Ga4PAs2Sb (I-4, #82), -1% [110] uniaxial strain; LC-ωPBE; atomic volume 22.2 Å^3/atom
Ce3Ni2O6 (I4/mmm, #139); PET-OMat-S (machine-learned potential); atomic volume 13.2 Å^3/atom
cubic antiperovskite Ca3GeO, at 4 GPa; DFT (r2SCAN); atomic volume 19.7 Å^3/atom [observed: Ca3GeO (Pm-3m) at ambient pressure: volume = 21.14 Å³/atom (diffraction)]
Ru2Si (Fm-3m); MACE-MPA-0 (machine-learned potential); atomic volume 15.2 Å^3/atom
La6P4SeS (C2/m); DFT (r2SCAN); atomic volume 27.7 Å^3/atom
MnFeNiGa (F-43m, #216), at 2.5 GPa; DFT-PBEsol; atomic volume 11.2 Å^3/atom
Be2SnSiP4 (I-4, #82), +1% biaxial strain parallel to (001); MACE-MPA-0 (machine-learned potential); atomic volume 18.5 Å^3/atom
LaAuInGa2 (Imm2); DFT-PBEsol; atomic volume 21.6 Å^3/atom
Mg3Zn2S3Se2 (R3m, #160), at 1 GPa; DFT-PBEsol; atomic volume 22.2 Å^3/atom
GaAt3 (C2/m, #12); r²SCAN+D3(BJ); atomic volume 39.4 Å^3/atom
BeHg3Te4 (I-42m, #121); DFT-PBEsol; atomic volume 30.8 Å^3/atom
niobium dioxyfluoride (NbO2F) (Cc, #9); r²SCAN+D3(BJ); atomic volume 14.1 Å^3/atom
B5Bi2As2Sb (R3m, #160), -1% biaxial strain parallel to (0001); r²SCAN+SOC; atomic volume 17.0 Å^3/atom
Sn2S3Se (C2/m, #12); HSE06+D3(BJ); atomic volume 22.8 Å^3/atom
ZnWN2 (P6_3mc, #186); DFT-PBEsol; atomic volume 10.4 Å^3/atom
ZrIr2Co (C2/m, #12); hybrid DFT (HSE06); atomic volume 14.4 Å^3/atom
TaTi3 (I4/mmm); DFT (LDA); atomic volume 16.3 Å^3/atom
B2NP (P3m1), at 8 GPa; DFT-PBEsol; atomic volume 8.4 Å^3/atom
TiAu3 (Fmmm, #69); HSE03; atomic volume 17.0 Å^3/atom
Sr4SSe3 (Cmmm, #65); DFT-PBEsol; atomic volume 28.9 Å^3/atom
K2InBiI6 (R-3); DFT-PBEsol; atomic volume 45.4 Å^3/atom
Zr3V3N4 (R32, #155); optB88-vdW; atomic volume 12.1 Å^3/atom
MoPt3 (I4/mmm, #139); DFT (r2SCAN); atomic volume 15.2 Å^3/atom
Nb2CSb MAX phase (P63/mmc); MS1; atomic volume 15.7 Å^3/atom